Simulation summary

Q: What does DFT (PBEsol) give for Pb₂ErNbO₆ in Fm3̄m?
A: The average volume per atom is 14 Å3/atom.

Q: What does DFT (r2SCAN) give for Ni₅Co₂SiGe₃ in P3m1?
A: The E_form is -0.2 eV per atom.

Task: estimate the rVV10 result for PbH₃BCl₅NSi in P2₁/m.
Answer: calculated band gap Eg 4.1 eV

Q: What does DFT (PBEsol) give for LiP₃O₈ in C2/m?
A: The calculated band gap Eg is 4.6 eV.

Task: estimate the Stillinger-Weber (force field) result for Hg4Cd2SeTe5 in Cm.
Answer: G_Hill 17.03 GPa, modulus of elasticity (Hill average) 45.25 GPa, Poisson's ratio from the Hill-averaged bulk and shear moduli 0.328, longitudinal wave velocity of the polycrystalline aggregate 3.007 km s⁻¹, transverse sound velocity vt of the polycrystalline aggregate 1.520 km s⁻¹ and elastic Debye temperature θD 158.6 K

Task: estimate the DFT (PBEsol) result for CoRuNi₄Zn₂C₂ in I4/mmm.
Answer: bulk modulus B 234 GPa

Q: What does hybrid DFT (HSE06) give for BaAl2Ga2O7 in P63/m (at 4.5 GPa)?
A: The length of lattice vector a is 4.969 Å, the lattice parameter c is 13.34 Å, the theoretical density is 5.156 g/cc, the average nearest-neighbor distance is 1.872 Å, the d_min(Ba–first shell) is 2.750 Å and the distance from Ba to its farthest first-shell neighbor is 2.869 Å.

Q: What does DFT (r2SCAN) give for B2 MnPd in Pm-3m (-1.2% biaxial strain in the (001) plane) (remark: not the ground state)?
A: The average volume per atom is 15 Å3/atom.
In the lab, unstrained MnPd (Pm-3m) shows a volume of 15.63 Å³/atom (diffraction).

Task: estimate the DFT (PBEsol) result for SrAg₂SiTe₄ in I222.
Answer: calculated band gap Eg 0.0 eV

Q: What does DFT (r2SCAN) give for Mg₂Ti₃O₈ in C2/m?
A: The average volume per atom is 11 Å3/atom.

Task: estimate the DFT (PBEsol) result for MnPd₂Zn in Fm3̄m.
Answer: average volume per atom 14 Å3/atom

Q: What does DFT (PBEsol) give for MgPbSeTe in Pmm2?
A: The bulk modulus B is 35 GPa.

Task: estimate the DFT (r2SCAN) result for HfCoGa₂ in Cmcm (+2% equibiaxial strain in (100)).
Answer: electronic DOS in a window of about ±0.2 eV centered on the Fermi energy 0.392 states/eV per atom and average in-plane stress (tensile positive) 4.159 GPa

Q: What does DFT (PBEsol) give for La2Nb2O7 in C2/m (on the lattice of La2Ti2O7)?
A: The electronic DOS in a window of about ±0.4 eV centered on the Fermi energy is 0.400 states/eV per atom.

Q: What does r²SCAN+D3(BJ) give for ScOI (scandium oxyiodide) in C2/m?
A: The length of lattice vector a is 19.36 Å, the lattice parameter b is 3.851 Å, the lattice parameter c is 7.192 Å, the theoretical density is 4.662 g/cc, the average nearest-neighbor distance is 2.404 Å and the conventional unit cell angle β is 93.52 deg.
Measurements on it find a = 19.333, b = 3.861, c = 7.224 Å (on the paper's own axes).

Q: What does r²SCAN+D3(BJ) give for C₂H₈IN in C2/m (pressurized to 1.5 GPa) (remark: without LO-TO splitting)?
A: The maximum zone-center phonon frequency (no LO-TO splitting) is 3164 1/cm.